Calculations on Nb5Ni [Cmmm] with vdW-DF3-opt1 yield a density of states within about 0.2 eV of the Fermi level of 0.988 states/eV per atom.
With PBEsol, we obtain for AgLi$_2$S$_4$Sb [No. 121] a static permittivity of 8.9.
Calculations on tantalum dioxide [No. 164] with r²SCAN+D3(BJ) yield a volume of 12.5 Å³ per atom. In experiments on TaO2 (I41/a), the volume is 11.31 Å³/atom (diffraction).
With r2SCAN, we obtain for TiNbAu [P4/nmm] (at 8 GPa) a change in volume of -4.461 %.
With PBEsol, we obtain for Cu2InAlO4 [P2/m] (remark: doubtful) a static permittivity of 9.7.
Calculations on GaInP$_3$Sc [No. 186] with PET-MAD-S 1.6 (machine-learned potential) yield a lowest optical phonon at the zone centre (negative if imaginary) of 15.90 cm⁻¹.
With LDA, we obtain for C$_4$Hf$_2$VW [No. 47] (remark: doubtful: it includes the strain energy of another functional's geometry) an energy of formation of -0.53 eV per atom.
With MACE-MPA-0+D3(BJ) (machine-learned potential), we obtain for Ba2AlNbO6 [Fm-3m] an energy of formation of -3.12 eV per atom.
Calculations on Hf2MoTl [Cmmm] with MS-PBEl yield a volume of 20.0 Å³ per atom.
Calculations on ordered Ga$_{1.5}$Al$_{0.5}$NAs [No. 8] with r2SCAN yield a volume of 16.4 Å³ per atom.
With r2SCAN, we obtain for BaCdIn3 [I-4m2] (-2% uniaxial strain along [100]) (remark: without LO-TO splitting) a top optical phonon of 158 cm⁻¹.
With PBEsol+SOC, we obtain for IrTa [No. 63] a calculated band gap of 0.00 eV.
Calculations on ordered BeZn$_{0.5}$Hg$_{0.5}$S$_2$ [No. 111] (+1% (001) biaxial strain) with PBEsol (remark: without LO-TO splitting) yield a top optical phonon of 530 cm⁻¹.
With optB88-vdW, we obtain for Mg2SiO4 [Fd-3m] a volume of 9.7 Å³ per atom. Experimentally, it has a volume of 9.36 Å³/atom (diffraction).
Calculations on ordered Ca$_{0.5}$Sr$_{2.5}$As$_2$ [No. 164] with r2SCAN yield a hole mass (harmonic mean over directions) of 0.388 m_e.
With HSE06, we obtain for rhombohedral BaTiO3 [R3m] (+0.5% uniaxial strain along [11-20]) a calculated smallest direct gap of 4.108 eV. Experiment gives unstrained BaTiO3 (P4mm) a smallest direct gap of 3.05 eV (298 K, optical absorption).